Task: estimate the r²SCAN+D3(BJ) result for tetragonal CuO$_4$Sn$_2$Zn [P4/nmm, no. 129] (remark: doubtful).
Answer: magnetic moment per atom 0.0 μB/atom

Q: What does DFT (PBE) give for rhombohedral GaN$_7$Sc$_4$Y$_2$ [R3m, no. 160]?
A: The formation energy is -1.5 eV/atom.

Task: estimate the DFT (r2SCAN) result for AuTe2I [Pmma].
Answer: volume 32 Å3/atom
Experiment gives AuTe2I (Pmma) a volume of 30.24 Å³/atom (diffraction).

Q: What does DFT (PBEsol) give for rhombohedral La$_4$O$_{12}$Zr$_3$ [R$\bar{3}$, no. 148] (biaxial ε$_∥$ = +0.5%, (0001) plane)?
A: The cell parameter a is 5.834 Å, the unit-cell parameter c is 26.26 Å, the crystallographic density D$_x$ is 6.574 g/cm3, the mean nearest-neighbour (NN) spacing is 2.145 Å, the minimum first-shell coordination distance d$_{min}$ of Zr is 2.053 Å and the maximum distance from Zr to its first-shell neighbors is 2.166 Å.